TaWN2 (Pmm2), C substituting for N (next to 6 Ta), 1 in 12 by r²SCAN => cell parameter a 2.876 angstrom, unit cell dimension b 8.710 angstrom, cell length c 5.030 angstrom, average distance from the dopant site to its 6 nearest neighbors 2.218 angstrom, change in cell volume per atom 0.341 %
orthorhombic stannous sulfide(010) surface (Pnma, No. 62), 8.0 Å thick film by optB88-vdW => calculated smallest direct gap 1.119 eV; vs experimental value: bulk SnS (orthorhombic, Pnma): smallest direct gap 1.3 eV (bulk)
hexagonal close-packed palladium(10-10) surface, 19.2 Å thick film by PBE => WF 5.18 eV; vs experimental value: Pd (fcc (A1), Fm-3m): work function 4.99 eV
Si2CGe(100) surface (Pmn21, No. 31), 4.9 Å thick film by PBE+D3(BJ) => WF 4.87 eV
PtPBr (P3m1, No. 156), freestanding sheet, 1 ML by optB88-vdW (remark: doubtful: it includes the strain energy of another functional's geometry) => cleavage energy Ecl 0.32 J/m²
Janus SnSSe (P3m1), sheet, 4 layers by PBEsol (remark: doubtful) => electron affinity χ 5.92 eV
SnPb2Ge3 (I-4m2), (100) surface, 9.0 Å film by PBE => γ_surf 0.53 J/m²
InHF2 (P4/mmm, No. 123), Sn substituting for In, on 1 of 8 sublattice sites by r²SCAN (remark: doubtful: it includes the strain energy of another functional's geometry) => substitution energy 0.82 eV
ZrTiN2 (R-3m), (10-10) surface, 4.5 Å film by PBE => density of states within about 0.2 eV of the Fermi energy 0.491 states/eV per atom
MgZnO2(110) surface (P4/mmm, No. 123), 8.5 Å thick film by HSE03 => electron affinity χ 2.75 eV
CrTi5ZrN7 (I4mm, No. 107), Fe substituting for Ti (site 5 of 5), 10% Fe doping by PBEsol => cell parameter a 3.009 angstrom, cell length c 29.50 angstrom, average distance from the dopant site to its 6 nearest neighbors 2.087 angstrom, change in cell volume per atom -0.965 %
SiSn(010) surface (Imm2, No. 44), H-passivated thin film, t = 8.4 Å by LDA => electron affinity χ 4.07 eV
NiZnAl4 (I422, No. 97), Cd substituting for Zn, on 1 of 4 sublattice sites by optB88-vdW (remark: doubtful: it includes the strain energy of another functional's geometry) => substitution energy 1.31 eV
CoAgCu3(010) surface (Imm2, No. 44), 7.2 Å thick film by SevenNet-l3i5 (machine-learned potential) => γ_surf 1.45 J/m²
In2Al2SbPAs2 (Pm, No. 6) by PBE => Hill-averaged shear modulus GH 30.59 GPa, Young's modulus (Voigt–Reuss–Hill average) 77.41 GPa, maximum phonon frequency at Γ (simulation cell) 384.9 cm-1, ΔH_mix relative to InAlPAs (Pmn21) and InAlSbAs (Pmn21) 15.22 meV per atom, Poisson's ratio (Hill) 0.265, Vickers hardness predicted by an empirical model 4.619 GPa
B1 aluminium nitride(001) surface, 6.1 Å thick film by r²SCAN => calculated E_gap 3.70 eV; vs experimental value: bulk AlN (phase not stated): band gap 6.2 eV (298 K, second group's measurement, ±0.1 eV, optical absorption)
K3ClI2 (C2/m, No. 12), neutral Cl vacancy, +2.4% biaxial strain in the (11-20) plane of the ordered structure, 24-atom supercell by LDA => net spin magnetisation per cell 0.926 μ_B, maximum spin magnetic moment on a single atom 0.180 μ_B
alpha-vanadia(010) surface (Pmmn, No. 59), 17.5 Å thick film by r²SCAN => calculated smallest direct gap 1.699 eV; vs experimental value: bulk V2O5 (Pmmn): smallest direct gap 2.3 eV (powder, diffuse reflectance)
Mg2CdSe2S (Cmc21, No. 36) by r2SCAN+rVV10 => calculated max. energy gap near EF 2.662 eV, calculated HOMO-LUMO gap 2.662 eV
Ga3PAs2 (Imm2, No. 44) by r²SCAN => formation enthalpy -0.47 eV atom⁻¹
CdZnTe2(11-20) surface (P3m1, No. 156), 4.5 Å thick film by PBE => average nearest-neighbor distance 2.649 angstrom, separation of the film's two opposite outermost atomic planes 2.940 angstrom, minimum interatomic distance 2.600 angstrom
SrN2 (strontium pernitride) (I4/mmm, No. 139), neutral H interstitial, N-rich limit, 24-atom supercell by r²SCAN => formation enthalpy 0.72 eV
FeRu(001) surface (Fd-3m, No. 227), 5.5 Å thick film by r2SCAN+rVV10 (remark: not the ground state; doubtful: it includes the strain energy of another functional's geometry) => γ_surf 2.95 J/m²
Ni2Cu(100) surface (I4/mmm, No. 139), 3.7 Å thick film by PBE => WF 4.06 eV